Simulation summary

Task: estimate the HSE result for the calcium copper zinc germanide Ca2CuZn4Ge3 (P-4m2).
Answer: average volume per atom 18.8 Å3/atom

Q: What does MACE-MPA-0 (machine-learned potential) give for MgCo2Zn3Sn2 (P3m1)?
A: The C44 is 34.41 GPa, the ω_max(Γ) of the simulation cell is 273.1 cm^-1, the Poisson's ratio from the Hill-averaged bulk and shear moduli is 0.334, the longitudinal sound velocity vl (polycrystalline) is 4.505 km/s, the vt (polycrystal) is 2.251 km/s and the θD from elastic constants is 297.1 K.

Q: What does GGA-PBEsol give for NbCu2 (Fd-3m)?
A: The electronic density of states near the Fermi level (within about 0.4 eV) is 1.194 states/eV per atom, the spin polarisation in the vicinity of the Fermi level is -12.25 % and the max. atomic spin moment ms is 0.481 Bohr magnetons.

Q: What does PET-OMat-S (machine-learned potential) give for Zr3SiB (Cmcm)?
A: The GH is 66.01 GPa, the isotropic Young's modulus in the Voigt–Reuss–Hill (VRH) scheme is 169.0 GPa, the ω_max(Γ) of the simulation cell is 552.2 cm^-1, the Poisson's ratio from the Hill-averaged bulk and shear moduli is 0.280, the longitudinal sound velocity vl (polycrystalline) is 6.120 km/s and the vt (polycrystal) is 3.382 km/s.

Q: What does SevenNet-0 (machine-learned potential) give for the Pt-Cd-In compound Pt10CdIn (Cmmm) (1/1 superlattice)?
A: The average volume per atom is 16.4 Å3/atom.

Task: estimate the HSE result for the barium strontium oxide BaSrO2 (P-6m2) (1/1 superlattice).
Answer: average volume per atom 18.6 Å3/atom

Task: estimate the HSE result for the lead tin selenide Pb3SnSe4 (C2/m).
Answer: unit-cell edge length a 14.39 Å, cell length b 4.334 Å, lattice constant c 7.513 Å, ρ 7.604 g/cm³, mean nearest-neighbour distance 3.043 Å and conventional-cell β 100.1 degrees

Task: estimate the SCAN result for the Cr-Ni compound CrNi4 (I4/m) (remark: doubtful: a missing or small moment may come from starting with too little spin, or none).
Answer: electronic density of states near the Fermi level (within about 0.4 eV) 1.279 states/eV per atom

Q: What does revTPSS give for the rubidium scandium selenide RbScSe2 (R3m)?
A: The computed VBM–CBM gap is 1.61 eV.

Q: What does SevenNet-l3i5 (machine-learned potential) give for Sc2SiSe (Cmcm)?
A: The average volume per atom is 19.4 Å3/atom.

Q: What does HSE give for rock-salt SrO?
A: The average volume per atom is 17.2 Å3/atom.
Experimentally, it has a volume of 14.99 Å³/atom (diffraction).

Task: estimate the r²SCAN result for Rh4Cu (I4/mmm).
Answer: enthalpy of formation 0.04 eV/atom

Task: estimate the vdW-DF2 result for the iron indium sulfide Fe2InS2 (I4/mmm).
Answer: electronic density of states near the Fermi level (within about 0.4 eV) 0.434 states/eV per atom

Q: What does LDA+SOC give for A15 V3Pd?
A: The electronic density of states near the Fermi level (within about 0.4 eV) is 1.388 states/eV per atom.

Q: What does AFQMC give for zinc-blende GeC (F-43m)?
A: The cohesive energy per atom is 5.463 eV/atom.

Task: estimate the HSE result for Zr2PtCo3Si2Ge2 (Pm) (2/2 superlattice).
Answer: computed VBM–CBM gap 0.00 eV